Simulation summary

Within PET-OMat-S (machine-learned potential), Ag3Cu3Al2 (space group R-3m) is found to have a formation energy from the elements of 0.0 eV per atom.

cesium hexafluorosilicate (space group Fm-3m) (on the lattice of Tl2SiF6) was studied in r2SCAN, where its ⟨d_NN⟩ equals 1.987 Å and its average distance from the Cs site to its 12 nearest neighbors equals 3.014 Å.

Within PBE, TiSnSi2O8 (space group Immm) is found to have a reciprocal of the direction-averaged inverse hole effective mass of 1.735 m0.

brannerite-type zinc metavanadate (at 2 GPa) was studied in r2SCAN, where its volume equals 11 Å³/atom. When ZnV2O6 (C2) at ambient pressure is measured, the volume is 11.07 Å³/atom (diffraction).

Within PBEsol, Zn2SeTe (space group R3m) (+2% uniaxial strain along [0001]) is found to have a computed E_g of 0.4 eV. As measured, unstrained ZnSe0.5Te0.5 (alloy, F-43m) has a band gap of 2.3 eV.

Within LDA, NiFe (space group Pm-3m) is found to have a DOS near E_F (about ±0.2 eV) of 1.585 states/eV per atom, a ⟨v_F⟩ of 2.477 10⁵ m/s, a spin polarisation in the vicinity of the Fermi level of -80.41 % and a largest on-site spin moment of 2.526 μ_B. In the lab, Fe0.5Ni0.5 (alloy, Fm-3m) shows an ordered moment of 2.54 μB (single crystal, for Fe, 300 K, disordered, neutron scattering).

Within PET-OMAD-S (machine-learned potential), Ti2MoN3 (space group P-3m1) (remark: without LO-TO splitting) is found to have an ω_max(Γ) of 589 1/cm.

Within WC, rubidium fluoride (space group F-43m) is found to have a computed E_g of 4.9 eV. In the lab, RbF (Fm-3m) shows a band gap of 10.4 eV.

Within PBE, AuAg3 (space group R-3m) (remark: doubtful: it includes the strain energy of another functional's geometry) is found to have a formation energy from the elements of 0.0 eV per atom.

Sc2BiAlO6 (space group R3) was studied in r2SCANh, where its computed direct gap E_g,dir equals 3.647 eV.

Within PBEsol, Ni3Al4 (space group C2/m) (+1.2% biaxial strain in the (100) plane) is found to have a volume of 14 Å³/atom.

Within PBEsol, GaAl4P5 (space group Imm2) (at 1.5 GPa) is found to have an a-axis length of 3.845 Å, a cell parameter along the b axis of 19.21 Å, a cell parameter along the c axis of 5.430 Å, a calculated density of 2.752 g/cm³, a ⟨d_NN⟩ of 2.352 Å and a shortest bond length from Ga to its first coordination sphere of 2.348 Å.